DFT results

Q: What does HSE06 give for rock-salt OZn (space group Fm-3m, no. 225) (-1% [001] uniaxial strain)?
A: The volume per atom is 9.7 Å3/atom.
Experiment gives unstrained OZn (P63mc) a volume of 11.80 Å³/atom (diffraction).

Q: What does HSE06 give for AgCu2Mo (space group Pmm2, no. 25)?
A: The volume per atom is 14.3 Å3/atom.

Task: estimate the r²SCAN result for SnTe4Zn3 (space group I-42m, no. 121).
Answer: volume per atom 32.4 Å3/atom

Task: estimate the PBEsol result for Cl6K2Ti (space group P-3m1, no. 164).
Answer: volume per atom 25.5 Å3/atom
In experiments on Cl6K2Ti (Fm-3m), the volume is 26.08 Å³/atom (diffraction).

Q: What does r2SCAN+rVV10 give for CrMnV4 (space group P4/mmm, no. 123)?
A: The volume per atom is 12.2 Å3/atom.

Q: What does r²SCAN give for Sr4HfGe3O12 (space group P-1)?
A: The volume per atom is 11.7 Å3/atom.

Q: What does BEEF-vdW give for MgS2Sc (space group R-3m, no. 166)?
A: The volume per atom is 18.0 Å3/atom.

Q: What does PET-MAD-S 1.6 (machine-learned potential) give for Fr6O2IBr (space group P-6m2)?
A: The volume per atom is 43.1 Å3/atom.

Q: What does WC give for Pb4Cd2Se5Te (space group P-3m1) (+0.75% biaxial strain in the (0001) plane)?
A: The volume per atom is 27.2 Å3/atom.

Q: What does PET-MAD-S 1.6+D3(BJ) (machine-learned potential) give for CS2 (space group R-3c, no. 167)?
A: The volume per atom is 25.9 Å3/atom.

Q: What does PET-OMat-S (machine-learned potential) give for AgCuInSc (space group F-43m, no. 216)?
A: The volume per atom is 18.1 Å3/atom.

Q: What does r²SCAN give for RbCdInBr6 (space group P312)?
A: The volume per atom is 36.9 Å3/atom.